Computed values

1. SnGe₁₁ (space group P3m1): PET-OMAD-S (machine-learned potential) enthalpy of formation 0.03 eV per atom
2. MoNbSeTe₃ (space group P3m1): rev-vdW-DF2 crystallographic density Dx 7.253 g/cm³, average nearest-neighbor distance 2.702 Å, lattice parameter a 3.548 Å, cell length c 13.67 Å, average Nb-site bond length (6 nearest neighbors) 2.706 Å
3. CoAgCu2 (space group Pmm2): DFT-PBEsol enthalpy of formation 0.27 eV per atom
4. RuNi₂Ge (space group Fm3̄m), lattice parameters set to RuNi₂Sn values: DFT-PBE density of states within about 0.2 eV of the Fermi energy 1.399 states/eV per atom, ⟨vF⟩ 2.128 10⁵ m/s, DOS spin polarization near EF -38.55 %, largest local magnetic moment (spin contribution) 0.924 μ_B
5. Ga₃As₂Sb (space group Imm2), -3% equibiaxial strain in (100): DFT-r2SCAN calculated band gap 0.68 eV
6. Ge₃Pb₂C₃ (space group P3m1): PET-OMat-S (machine-learned potential) enthalpy of formation 0.46 eV per atom
7. Ti (space group P6/mmm), pressurized to 3 GPa: DFT-PBE ΔV/V0 -2.543 %
8. Ge₂Zn₂SeTe₃ (space group P4/mmm): DFT-PBE enthalpy of formation -0.15 eV per atom
9. NiCu₂Zn (space group P4/mmm), uniaxial [001] strain of -3%: DFT-PBEsol atomic volume 11.4 Å^3/atom; vs expt.: unstrained NiCu2Zn (P4/mmm): volume 12.01 Å³/atom (diffraction)
10. HfZrO₄ (space group P4̄m2): GLLB-SC (remark: doubtful) reciprocal of the direction-averaged inverse hole effective mass 1.613 mₑ
11. Ga2AlP3 (space group P3m1): DFT-PBEsol crystallographic density Dx 3.548 g/cm³, average nearest-neighbor distance 2.358 Å, lattice parameter a 3.854 Å, cell length c 9.438 Å, average P-site bond length (4 nearest neighbors) 2.360 Å
12. NaAlAsI (space group Fmmm), +0.5% equibiaxial strain in (010): DFT-PBE longest Na bond length in the first coordination shell 3.533 Å, strain perpendicular to the (010) plane -0.213 %
13. HfWCN (space group R3m): DFT-PBEsol density of states within about 0.2 eV of the Fermi energy 0.300 states/eV per atom, ⟨vF⟩ 6.712 10⁵ m/s
14. CoAg₂Al₃ (space group P3m1), uniaxial [11̄00] strain of -2%: DFT-PBE lattice parameter a 2.852 Å, cell length c 12.86 Å, crystallographic density Dx 6.410 g/cm³, average nearest-neighbor distance 2.611 Å, min. Al–1NN distance 2.425 Å, longest Al bond length in the first coordination shell 2.924 Å
15. Te2MoO9 (space group Cmmm), at 5 GPa: DFT-PBE calculated minimum direct band gap 1.629 eV
16. LaMn₂Si₂ (space group I4/mmm), +1.5% equibiaxial strain in (001): revPBE density of states within about 0.2 eV of the Fermi energy 0.582 states/eV per atom, DOS spin polarization near EF -15.40 %, largest local magnetic moment (spin contribution) 1.891 μ_B; vs expt.: unstrained LaMn2Si2 (I4/mmm): ordered moment 2.74 μB (for Mn, 4.2 K, neutron powder diffraction)